Calculated properties

[r2SCAN meta-GGA] rhombohedral As1 Sn2 Te1 in R-3m, I replacing Te (I_Te), on 1 of 7 sublattice sites: density of electronic states g(E) within roughly 0.4 eV on either side of the Fermi level = 0.433 states/eV per atom
[r²SCAN+SOC] CdC4N2H4Cl2 in C2/m, (100) surface, 17.3 Å film: VBM depth below vacuum = 6.74 eV
[DFT (PBEsol)] Ce2In, (11-20) film, about 8 Å thick, with La for the outermost Ce: average nearest-neighbor distance = 3.049 angstrom, thickness d from the bottommost to the topmost atom = 5.978 angstrom, distance from a substituted site to the nearest host atom in the film = 3.186 angstrom
[r2SCAN meta-GGA] orthorhombic ordered In0.5Ga0.5P in Cmmm: GH = 32.33 GPa, Young's modulus (Voigt–Reuss–Hill average) = 84.12 GPa, polycrystalline Poisson's ratio ν (Hill average) = 0.301, hardness (Vickers, empirical estimate) = 4.882 GPa, polycrystalline longitudinal sound velocity = 5.167 km s⁻¹, transverse elastic wave velocity in the polycrystal = 2.757 km s⁻¹
[BEEF-vdW] orthorhombic ordered SrSn0.75Ge0.25 in Pmm2: density of electronic states g(E) within roughly 0.4 eV on either side of the Fermi level = 0.449 states/eV per atom
[HSE06 hybrid DFT] monoclinic Hf1 O7 Sc2 Si1 in Cm, Se replacing O (Se_O) (site 3 of 5), with 3.57% selenium: calculated widest band gap in the vicinity of the Fermi level = 4.968 eV, calculated HOMO-LUMO gap = 4.968 eV
[HSE06 hybrid DFT] (11-20) rhombohedral Cu1 Ga1 La1 Ni1 surface in R3m, film 10.5 angstroms in thickness (remark: doubtful: it includes the strain energy of another functional's geometry): γ_surf = 1.25 J m-2
[SOGGA] Li2ZnSiS2Te2 in C2: reciprocal of the direction-averaged inverse hole effective mass = 1.072 m₀, largest normal-mode wavenumber at the simulation cell's Brillouin-zone center = 511.9 cm^-1
[HSE12] (11-20) trigonal Ce1 O6 Ti2 surface in P-31m, film 10.1 angstroms in thickness: calculated min. direct gap = 4.326 eV [measured: bulk Ce1 O6 Ti2 (C2/m): band gap 2.7 eV]
[DFT (PBEsol)] monoclinic Se8 V5 in C2/m, neutral antisite Se on the vanadium sublattice (Se_V) (site 2 of 3), 26-atom supercell (remark: doubtful): density of electronic states g(E) within roughly 0.4 eV on either side of the Fermi level = 0.671 states/eV per atom, spin polarisation of the electronic states near the Fermi level = 14.03 %, net spin magnetisation per cell = 2.242 μB, maximum local spin moment = 1.378 μB
[WC] monoclinic Ba4 I4 Po1 in C2/m, S replacing I (S_I) (5-fold site), on 1 of 12 sublattice sites: density of electronic states g(E) within roughly 0.4 eV on either side of the Fermi level = 0.511 states/eV per atom
[HSE06 hybrid DFT] Os1 Te2, slab cut parallel to the (010) plane, thickness ≈ 13 Å, Se substituted for the outermost Te: calculated min. direct gap = 1.087 eV
[SG4] (110) monoclinic Ag2 Au5 surface in C2/c, film 9.3 angstroms in thickness (remark: doubtful: it includes the strain energy of another functional's geometry): γ_surf = 1.18 J m-2
[r2SCAN meta-GGA] Co5Al4Ge in P4/mmm: density of electronic states g(E) within roughly 0.4 eV on either side of the Fermi level = 0.338 states/eV per atom, spin polarisation of the electronic states near the Fermi level = 32.99 %, maximum local spin moment = 0.755 μB
[SCAN+rVV10] delafossite CuGaO2 in R-3m, Zr substituting for Cu, 7.69% Zr (remark: doubtful: the moment doesn't fit the electron count, so bands are partly filled on this k-mesh): calculated widest band gap in the vicinity of the Fermi level = 0.773 eV, calculated HOMO-LUMO gap = 0.000 eV [measured: undoped CuGaO2 (R-3m): band gap 2.55 eV (powder, optical absorption)]
[DFT (PBEsol)] trigonal Bi2 Sn1 Zr6 in P31m, neutral antisite Bi on the Zr sublattice (Bi_Zr) (4-fold site), 27-atom supercell: density of electronic states g(E) within roughly 0.4 eV on either side of the Fermi level = 0.673 states/eV per atom